Simulation summary

crystal  symmetry  case  method  remark  result  experiment
TaV₃CN  Imm2  -  OFR2  -  density of states within about 0.2 eV of the Fermi level 0.764 states/eV per atom  -
Hf₂PdAu₃  P4mm  -  PBEsol  -  bulk modulus 182 GPa  -
NbVRuC  P6̄m2  -  r²SCAN  -  calculated band gap 0.00 eV  -
La₄Zn₄AsP₃  Imm2  -  PET-OMat-S (machine-learned potential)  -  volume 21.6 Å³/atom  -
MoAu₅  Cmmm  -  HSEsol  not the ground state  volume 17.1 Å³/atom  -
LaLuCo₂Si₂  Imma  -1.2% uniaxial strain along [100]  r²SCAN  -  lattice constant a 5.371 Å; lattice constant b 5.445 Å; density 7.330 g/cm³; mean distance to the nearest neighbour 2.484 Å; shortest distance from La to its first shell of neighbours 2.989 Å; longest distance from La to its first shell of neighbours 3.945 Å  -
FeCo₂Rh  I4̄m2  at 4 GPa  PBEsol+DMFT  -  largest lasting moment of a d shell in the paramagnet 2.052 μB; largest instantaneous moment of a d shell 2.525 μB  -
Gd2Ni2Sn  Immm  -  SevenNet-l3i5 (machine-learned potential)  -  formation energy -0.61 eV/atom  -
Zr2NbIr2  Immm  -  PBEsol  doubtful: the average over energy may be far from the value at the Fermi level itself, and can even change the other way  density of states within about 0.2 eV of the Fermi level 0.904 states/eV per atom  -
Ta₂O₅  Cmmm  at 6 GPa  B3PW91  -  calculated smallest direct gap 4.518 eV  Ta2O5 (Amm2) at ambient pressure: band gap 4.0 eV (powder, diffuse reflectance)
Na₃AuC₄N₄  R3c  -  r²SCAN  -  static dielectric constant 6.0  -
YLu₃O₈  Cm  -  mTASK  -  calculated band gap 5.41 eV  -